First-principles data

| formula | space group | case | observed | functional | remark | result |
|---|---|---|---|---|---|---|
| trigonal ordered Mg0.5Zn0.5O | #156 | biaxial ε∥ = +1.5%, (0001) plane | - | SevenNet-l3i5 (machine-learned potential) | - | mean atomic volume 12.5 Å³ per atom |
| β-Si3N4 | - | initialized in the P63/m phase | formation enthalpy -828 kJ/mol (powder, 298.15 K, fluorine combustion calorimetry) | SCAN | doubtful: it includes the strain energy of another functional's geometry | E_f -1.34 eV/atom |
| rhombohedral LiSbO3 | #148 | - | - | HSE06@PBE | - | theoretical band gap Eg 4.50 eV |
| hexagonal close-packed Tc | - | [1-100] axis strained uniaxially by +2.4% | unstrained Tc (P63/mmc): volume 14.30 Å³/atom (diffraction) | PET-OMAD-S (machine-learned potential) | - | mean atomic volume 14.1 Å³ per atom |
| orthorhombic PbLaLiP2 | #47 | uniaxial ε_[100] = +1.5%, ε⊥ = 0 | - | DFT (PBE) | - | average nearest-neighbor distance 2.714 Å; distance from lanthanum to the closest atom in its first coordination shell 3.152 Å; distance from lanthanum to the furthest atom in its first coordination sphere 3.152 Å |
| ordered W0.5Mo0.5S2 | - | nanosheet | - | PW91 | doubtful: it includes the strain energy of another functional's geometry | E_f -0.77 eV/atom |
| triclinic NiCoMg8O10 | #1 | - | - | DFT (r2SCAN) | - | net magnetic moment μ 0.05 μB/atom |
| Hf5Si3 | P63/mcm | - | formation enthalpy -133.5 kcal/mol, or -0.7236 eV/atom (298 K) | WC | doubtful: it includes the strain energy of another functional's geometry | E_f -0.78 eV/atom |
| orthorhombic ordered Hf0.75Ti0.25O2 | #38 | - | - | DFT (PBE) | doubtful: it includes the strain energy of another functional's geometry | E_f -3.38 eV/atom |
| wurtzite CuCl | #186 | - | CuCl (cubic (Td), F-43m): electron mass 0.4 m_e (single crystal) | GFN1-xTB (tight binding) | - | me* 0.40 mₑ |
| 2H-WSe2 | - | -4.5% (0001) biaxial strain, out-of-plane dimension fixed | unstrained WSe2 (P63/mmc): highest zone-centre phonon 310 cm⁻¹ (resonant Raman scattering) | PBE+D3(BJ) | without LO-TO splitting | highest optical phonon frequency at Γ 317 cm⁻¹ |
| BaMnF4 | Cmc21 | spins alternating (001) planes | - | DFT (PBE) | - | theoretical band gap Eg 2.30 eV |